Calculated properties

In the lab, SiO2 (P3221) shows a volume of 12.55 Å³/atom (diffraction). When alpha-quartz SiO$_{2}$ (space group P3$_{2}$21, No. 154) is calculated with Tersoff (force field), the atomic volume is 13.7 Å3/atom.

When D03 Cu$_{3}$Al is calculated with PET-OMat-S (machine-learned potential), the atomic volume is 12.4 Å3/atom.

When SnMgO$_{2}$ (space group Imma, No. 74) is calculated with vdW-DF-C09, the atomic volume is 16.4 Å3/atom.

We ran r2SCAN meta-GGA on ZrAg$_{5}$Sn$_{2}$ (space group Pmm2, No. 25) (biaxial ε$_{∥}$ = -1%, (100) plane) and found that its atomic volume is 19.4 Å3/atom.

In experiments on unstrained PbSb2O6 (P-31m), the volume is 14.54 Å³/atom (diffraction). We ran rev-vdW-DF2 on PbSb$_{2}$O$_{6}$ (space group P$\bar{3}$1m, No. 162) (biaxial ε$_{∥}$ = +0.8%, (10$\bar{1}$0) plane) and found that its atomic volume is 15.7 Å3/atom.

When Zr2Co2In (space group P4/mbm) is calculated with MACE-MPA-0 (machine-learned potential), the atomic volume is 17.0 Å3/atom.

Experiment gives unstrained CrPO4 (Imma) a volume of 11.74 Å³/atom (diffraction). When β-CrPO$_{4}$ (space group Cmcm, No. 63) (biaxial ε$_{∥}$ = +1.5%, (001) plane) is calculated with r2SCAN meta-GGA (remark: not the ground state), the atomic volume is 10.5 Å3/atom.

Experimentally, BPO4 (P3121) has a volume of 9.48 Å³/atom (diffraction). We ran PBE+D3 on quartz-type BPO$_{4}$ (space group P3$_{1}$21, No. 152) and found that its atomic volume is 9.8 Å3/atom.

When BiSbTe$_{3}$ (space group P2$_{1}$/m, No. 11) (biaxial ε$_{∥}$ = +1%, (001) plane) is calculated with MACE-MPA-0+D3(BJ) (machine-learned potential), the atomic volume is 33.0 Å3/atom.

We ran PBE+D3(BJ) on W3MoSe8 (space group P-6m2) and found that its atomic volume is 19.8 Å3/atom.

We ran rev-vdW-DF2 on MoNbS$_{4}$ (space group P$\bar{6}$m2, No. 187) and found that its atomic volume is 18.8 Å3/atom.

We ran MEAM (force field) on PdNi$_{6}$ (space group Immm, No. 71) (biaxial ε$_{∥}$ = -0.8%, (010) plane) and found that its atomic volume is 11.5 Å3/atom.

We ran MACE-MPA-0 (machine-learned potential) on YSc$_{2}$InN$_{4}$ (space group I$\bar{4}$m2, No. 119) (-2% uniaxial strain parallel to [001]) and found that its atomic volume is 12.6 Å3/atom.

When Ga$_{6}$AlP$_{2}$As$_{5}$ (space group Cm, No. 8) is calculated with DFT (PBE), the atomic volume is 22.9 Å3/atom.

We ran DFT (PBEsol) on Ir2Cu (space group P4/mmm) and found that its atomic volume is 15.0 Å3/atom.

Measurements on Pt3Fe (Pm-3m) find a volume of 14.42 Å³/atom (diffraction). We ran r2SCAN meta-GGA on L12 Pt$_{3}$Fe (space group Pm$\bar{3}$m, No. 221) (remark: not the ground state) and found that its atomic volume is 14.8 Å3/atom.